LiNbO3-type zinc metatitanate (space group R3c)
functional: r2SCAN meta-GGA
remark: without LO-TO splitting
maximum zone-center phonon frequency (no LO-TO splitting): 783 1/cm

stibioclaudetite (SbAsO3)
functional: r²SCAN+D4
remark: without LO-TO splitting
maximum zone-center phonon frequency (no LO-TO splitting): 810 1/cm

Bi3NaS5 (space group P-1)
functional: r²SCAN+rVV10
remark: without LO-TO splitting
maximum zone-center phonon frequency (no LO-TO splitting): 272 1/cm

ErReO5 (space group C2221)
functional: PBE0
remark: without LO-TO splitting
maximum zone-center phonon frequency (no LO-TO splitting): 1059 1/cm

AlCdSiAs3 (space group Cc)
functional: HSEsol
remark: without LO-TO splitting
maximum zone-center phonon frequency (no LO-TO splitting): 418 1/cm

Sc2Sn3Te6 (space group C2/m)
functional: r²SCAN+rVV10
remark: without LO-TO splitting
maximum zone-center phonon frequency (no LO-TO splitting): 209 1/cm

NaAlSi6OC4N14 (space group P21)
functional: PBE0
remark: without LO-TO splitting
maximum zone-center phonon frequency (no LO-TO splitting): 2416 1/cm

Zr2SrBaSeS5 (space group P21/m)
functional: r²SCANh
remark: without LO-TO splitting
maximum zone-center phonon frequency (no LO-TO splitting): 373 1/cm

monoclinic MnSb2S4 (space group C2/m)
functional: r²SCAN+rVV10
remark: without LO-TO splitting
maximum zone-center phonon frequency (no LO-TO splitting): 332 1/cm

ZnSi2O5 (space group Pnnm)
functional: r2SCAN meta-GGA
remark: without LO-TO splitting
maximum zone-center phonon frequency (no LO-TO splitting): 1229 1/cm

La2B8O15 (space group P2/c)
functional: r2SCAN meta-GGA
remark: without LO-TO splitting
maximum zone-center phonon frequency (no LO-TO splitting): 1288 1/cm

LaTaO4 (lanthanum orthotantalate) (space group P2/c)
functional: r2SCAN meta-GGA
remark: without LO-TO splitting
maximum zone-center phonon frequency (no LO-TO splitting): 793 1/cm
measured: LaTaO4 (P21/c): highest zone-centre phonon = 832 cm⁻¹ (polycrystal, 97.5% dense, infrared reflectivity fit)

SrHfO3 (strontium hafnium oxide) (space group Pnma)
functional: r2SCAN meta-GGA
remark: without LO-TO splitting
maximum zone-center phonon frequency (no LO-TO splitting): 814 1/cm

perovskite lanthanum hafnium oxynitride
functional: r2SCAN meta-GGA
remark: without LO-TO splitting
maximum zone-center phonon frequency (no LO-TO splitting): 788 1/cm

Ti3Ru2O11 (space group C2/c)
functional: r2SCAN meta-GGA
remark: without LO-TO splitting
maximum zone-center phonon frequency (no LO-TO splitting): 802 1/cm

TiZr5Hf6Ba12O36 (space group P-3m1)
functional: r2SCAN meta-GGA
remark: without LO-TO splitting
maximum zone-center phonon frequency (no LO-TO splitting): 815 1/cm